Calculated properties

At the SevenNet-0 (machine-learned potential) level, ZrO2 [P42/nmc] shows an average volume per atom of 12 Å³/atom. When it is measured, the volume is 11.16 Å³/atom (diffraction).
According to SevenNet-0 (machine-learned potential), CoCuSi2 [Pmn21] (remark: doubtful: it relaxed to a cell whose proportions differ from the given one's by over 8%) has an average volume per atom of 13 Å³/atom.